Simulation summary

1. rhombohedral ordered Ge0.3Si0.7 (R3m): DFT (PBEsol) (remark: without LO-TO splitting) highest phonon wavenumber at q = 0 (without LO–TO splitting) 490 cm⁻¹ [experiment: Ge0.3Si0.7 (alloy, Fd-3m): highest zone-centre phonon = 499 cm⁻¹ (film, Raman)]
2. NaIn2GaI4 (P2/m), -0.75% uniaxial strain along [001]: r2SCAN meta-GGA (remark: without LO-TO splitting) highest phonon wavenumber at q = 0 (without LO–TO splitting) 124 cm⁻¹